With PET-OMAD-S (machine-learned potential), we obtain for SrCaW2Se6 (P4/mmm, tetragonal) a lowest optical phonon at the zone centre (negative if imaginary) of -95.04 cm⁻¹. With SevenNet-l3i5 (machine-learned potential), we obtain for TiNbCo6 (P4/mmm) a lowest optical phonon at the zone centre (negative if imaginary) of 111.0 cm⁻¹. With r2SCAN, we obtain for GaBN2 (R3m, rhombohedral) (under an applied pressure of 20 GPa) a lowest optical phonon at the zone centre (negative if imaginary) of 266.8 cm⁻¹. Calculations on NiZnSn2 (P-3m1, trigonal) with PET-OMat-S (machine-learned potential) yield a lowest optical phonon at the zone centre (negative if imaginary) of 98.96 cm⁻¹. In experiments on In0.5Al0.5P (alloy, F-43m), the refractive index is 2.9251 (film, at 1735.21 nm, spectroscopic ellipsometry at 1.735 µm). With PBEsol, we obtain for ordered In0.5Al0.5P (R3m, rhombohedral) (lattice parameters set to GaAlP2 values) a lowest optical phonon at the zone centre (negative if imaginary) of 46.90 cm⁻¹, a mean electronic relative permittivity of 9.129, a long-wavelength refractive index (mean over directions) of 3.022 and a birefringence (extraordinary less ordinary index) of 0.045. With GFN1-xTB (tight binding), we obtain for ordered Sn0.125Si0.875 (Amm2, orthorhombic) ((001) in-plane biaxial strain of +2%, no out-of-plane cell relaxation) a lowest optical phonon at the zone centre (negative if imaginary) of 55.12 cm⁻¹. Calculations on Ag3Zn3Ga2 (Amm2, orthorhombic) with MACE-MPA-0 (machine-learned potential) yield a lowest optical phonon at the zone centre (negative if imaginary) of 52.38 cm⁻¹. Calculations on InAl2Sb2As (P3m1, trigonal) with PET-OMat-S (machine-learned potential) yield a lowest optical phonon at the zone centre (negative if imaginary) of 42.14 cm⁻¹.